- Pb2Be2MgS5 (space group C2/m): PBE a-axis length 15.84 Å, lattice parameter b 3.651 Å, c 10.46 Å, ρ_calc 4.160 g/cc, mean nearest-neighbour (NN) spacing 2.292 Å, lattice parameter β (conventional cell) 125.5 deg
- BiSb3S3Te3 (space group Cm): PBE+D3(BJ) a-axis length 14.81 Å, lattice parameter b 4.049 Å, c 9.198 Å
- In3Ga5Te3Se5 (space group P3m1): PBE+D3(BJ) a-axis length 3.977 Å, c 32.90 Å
- PtNi3Al4 (space group C2/m), Ir substituting for Pt, 1 in 4: PBEsol a-axis length 5.862 Å, lattice parameter b 11.66 Å, c 2.889 Å, doped-site bond distance d_avg, averaged over the 14 nearest neighbours 2.712 Å, per-atom volume change ΔV/V0 -0.422 %
- Ag3Cu3Sn2 (space group No. 25), silver-site cadmium (Cd_Ag) (site 2 of 2), 1 in every 12, with -0.75% equibiaxial strain parallel to (100) in the ordered crystal's frame: LDA a-axis length 4.499 Å, lattice parameter b 5.672 Å, c 4.853 Å, doped-site bond distance d_avg, averaged over the 12 nearest neighbours 2.830 Å, per-atom volume change ΔV/V0 0.361 %
- NbSiC2 (space group P63mc): PBEsol a-axis length 3.184 Å, c 11.06 Å
- In2SeS (space group Pmn21), N substituting for S, 12.5% N: PBEsol a-axis length 3.974 Å, lattice parameter b 10.88 Å, c 4.356 Å, doped-site bond distance d_avg, averaged over the 3 nearest neighbours 2.120 Å, per-atom volume change ΔV/V0 -2.989 %
- InGaAl4P4As2 (space group C2): r2SCAN a-axis length 5.616 Å, lattice parameter b 16.78 Å, c 5.617 Å
- Mg4TiSiO8 (space group P3m1), F substituting for O (site 1 of 4), 12.5% F: PBEsol a-axis length 5.978 Å, c 5.012 Å, doped-site bond distance d_avg, averaged over the 4 nearest neighbours 2.008 Å, per-atom volume change ΔV/V0 1.796 %
- L12 ScAl3 (space group Pm-3m): r2SCAN a-axis length 4.086 Å [experimental value: a = 4.104 Å (cubic)]
- BiK2NbO6 (space group No. 225), niobium-site tantalum (Ta_Nb), on 1 of 4 sublattice sites: PBE a-axis length 8.248 Å, doped-site bond distance d_avg, averaged over the 6 nearest neighbours 1.997 Å, per-atom volume change ΔV/V0 -0.012 %
- MnS (space group R-3m), Sb substituting for Mn, 1 in 14: r2SCAN a-axis length 3.709 Å, c 8.892 Å, doped-site bond distance d_avg, averaged over the 6 nearest neighbours 2.759 Å, per-atom volume change ΔV/V0 2.552 %
- RhSi (space group P21/c): PBE a-axis length 4.607 Å, lattice parameter b 4.597 Å, c 5.612 Å, ρ_calc 8.094 g/cc, mean nearest-neighbour (NN) spacing 2.421 Å, lattice parameter β (conventional cell) 115.3 deg [experimental value: a = 4.588, b = 4.568, c = 5.535 Å (on the paper's own axes); RhSi (cubic, P213): density = 8.51 g/cm³]
- O4SbV (space group No. 119): PBEsol (remark: not the ground state) a-axis length 3.889 Å, c 9.858 Å, ρ_calc 5.273 g/cc, mean nearest-neighbour (NN) spacing 1.994 Å, minimum distance between any two atoms 1.990 Å [experimental value: O4SbV (P42/mnm): density = 5980 kg/m³]
- MoSSe (space group No. 187): PBE+D3(BJ) a-axis length 3.210 Å, c 12.40 Å
- BPt2 (space group No. 194), platinum-site iridium (Ir_Pt), Ir doping level: 25%: PBE a-axis length 2.876 Å, c 10.64 Å, doped-site bond distance d_avg, averaged over the 3 nearest neighbours 2.178 Å, per-atom volume change ΔV/V0 -2.216 %